At the LAK level, NaCaP (P-62m) shows a volume of 24 Å³/atom.
At the r²SCANh level, Mn2O6Tc (P-31m) shows a computed band gap of 1.9 eV.
At the r²SCANh level, MgAl2S4 (Fd-3m) shows a computed least direct gap of 3.62 eV and a density of 2.61 g/cm³. Measurements on MgAl2S4 (Pnma) find a band gap of 4.33 eV (single crystal, 13 K, optical absorption).
At the r²SCAN+rVV10 level, BiF5Sn (P21/c) shows a density of 6.71 g/cm³, an energy above competing phases of 26 meV/atom and a cohesive energy of 4.04 eV/atom.
At the r²SCAN+U level, Fe22O40Zn7 (P1) shows a volume of 11 Å³/atom.
At the r²SCAN level, LiTa3N4 (Pnnm) shows a shear modulus of 211 GPa and a Young's modulus of 509 GPa.
According to r²SCAN, LaNdCo2 (R3m) has a bulk modulus of 43 GPa.
At the r²SCAN+U+rVV10 level, GeMnO6Te (P-31c) shows a formation energy of -1.7 eV/atom.
According to r²SCAN, CuHfRbS3 (Cmcm) has a volume of 22 Å³/atom.
At the r²SCAN+rVV10 level, Cd2SnAs2 (P-3m1) shows a volume of 24 Å³/atom.
At the r²SCAN+U level, AuO6V3 (P2/m) shows a volume of 13 Å³/atom.
According to r²SCAN, CaZrSe3 (Cmcm) has a magnetic moment of 0.0 μB/atom.
According to r²SCAN, the (30-2) surface of Zr4PtSi4 (P21/c) has a work function of 3.6 eV.
At the r²SCAN+U+rVV10 level, BiF6Mn (P21/m) shows a density of 6.04 g/cm³ and an energy above competing phases of 33 meV/atom.
According to r²SCAN, Nd2O10Tb4 (C2/c) (remark: 4f moments left out) has a magnetic moment of 0.0 μB/atom.
At the r²SCAN level, Co4Si3 (P21) shows a density of 7.14 g/cm³, an energy above competing phases of 30 meV/atom, a cohesive energy of 5.08 eV/atom and a states at Fermi level of 0.27 per eV per atom.